First-principles data

MgZn2O3 (P3m1), under uniaxial strain of +1% in the [0001] direction / PBEsol / mean atomic volume: 11.9 A^3/atom
TaSiC2 (R3m) / r²SCAN / mean atomic volume: 12.3 A^3/atom
zincblende copper monobromide / r²SCAN / mean atomic volume: 22.6 A^3/atom; vs experiment: volume = 23.03 Å³/atom (diffraction)
cadmium(II) telluride (Cmc21) / PBE / mean atomic volume: 35.9 A^3/atom; vs experiment: CdTe (F-43m): volume = 34.01 Å³/atom (diffraction)